First-principles data

According to PET-OMat-S (machine-learned potential), CuScW2O8 in C2/c has a volume of 11.9 Å³ per atom.
According to RPBE, LiO4Ti2 spinel (under biaxial strain of -1.5% in the (001) plane) has a volume of 10.9 Å³ per atom. Experiment gives unstrained LiO4Ti2 (Fd-3m) a volume of 10.55 Å³/atom (diffraction).
According to DFT-PBEsol, N3NbTa2 in P-62m, hexagonal (+2% uniaxial deformation along [0001]) has a volume of 11.4 Å³ per atom.
At the DFT-PBE level, GeHf3O8 in C2/m shows a volume of 11.9 Å³ per atom.
At the DFT-PBEsol level, Fe6PtPd in P4/mmm shows a volume of 12.4 Å³ per atom.
According to DFT-PBE, Nb2IrCo in P4/mmm has a volume of 15.1 Å³ per atom.
According to MACE-MPA-0+D3(BJ) (machine-learned potential), PbSb2Nb2O9 in I4/mmm has a volume of 13.4 Å³ per atom.
According to GFN1-xTB (tight binding), copper(II) bromide in C2/m, monoclinic (under biaxial strain of -1.6% in the (001) plane) (remark: doubtful: it relaxed to a cell whose proportions differ from the given one's by over 8%) has a volume of 23.7 Å³ per atom. In experiments on unstrained CuBr2 (C2/m), the volume is 25.58 Å³/atom (293 K, diffraction).
At the PET-OMat-S (machine-learned potential) level, GdBi in Fm-3m (-0.8% biaxial strain in the (111) plane) shows a volume of 32.8 Å³ per atom.
According to DFT-PBE, Ruddlesden-Popper Fe2O6Sr3 (under biaxial strain of +1.2% in the (110) plane) has a volume of 14.2 Å³ per atom.
At the PET-OMAD-S (machine-learned potential) level, La3N3O4Ti2 in I-4m2, tetragonal shows a volume of 13.1 Å³ per atom.
According to DFT-PBE, N3Nb2Zr in C2/m, monoclinic has a volume of 11.2 Å³ per atom.